Simulation summary

Experimentally, Mo6Co7 (R-3m) has a = 4.762, c = 25.61 Å (μ). We ran r²SCAN on Mo6Co7 μ phase and found that its cell parameter a is 4.755 Å, its lattice parameter c is 25.57 Å, its mass per unit volume is 9.833 g/cm³ and its average nearest-neighbour interatomic distance is 2.469 Å.
We ran r²SCAN on hexagonal Hf3Zr3PtSb2 (space group #189) and found that its cell parameter a is 7.791 Å, its lattice parameter c is 3.696 Å, its mass per unit volume is 10.66 g/cm³, its average nearest-neighbour interatomic distance is 2.854 Å, its shortest Hf–neighbor distance in the first coordination shell is 2.679 Å and its longest Hf–neighbour distance in the first coordination sphere is 2.679 Å.
When hexagonal Zr6CuBi2 (space group #189) is calculated with r²SCAN, the cell parameter a is 7.821 Å, the lattice parameter c is 3.813 Å, the mass per unit volume is 8.457 g/cm³ and the average nearest-neighbour interatomic distance is 2.882 Å.
Experiment gives SrCuO2 (orthorhombic, zigzag Cu-O chains, Cmcm) a = 3.574, b = 16.332, c = 3.911 Å (powder X-ray diffraction, on the paper's own axes). Experiment gives unstrained SrCuO2 (Cmcm) a density of 5.32 g/cm³ (single crystal, X-ray density). When orthorhombic SrCuO2 (+2% axial strain in the [010] direction) is calculated with r²SCAN, the cell parameter a is 3.362 Å, the lattice parameter b is 11.52 Å, the lattice parameter c is 5.596 Å, the mass per unit volume is 5.612 g/cm³, the average nearest-neighbour interatomic distance is 2.108 Å and the shortest O–neighbor distance in the first coordination shell is 1.939 Å.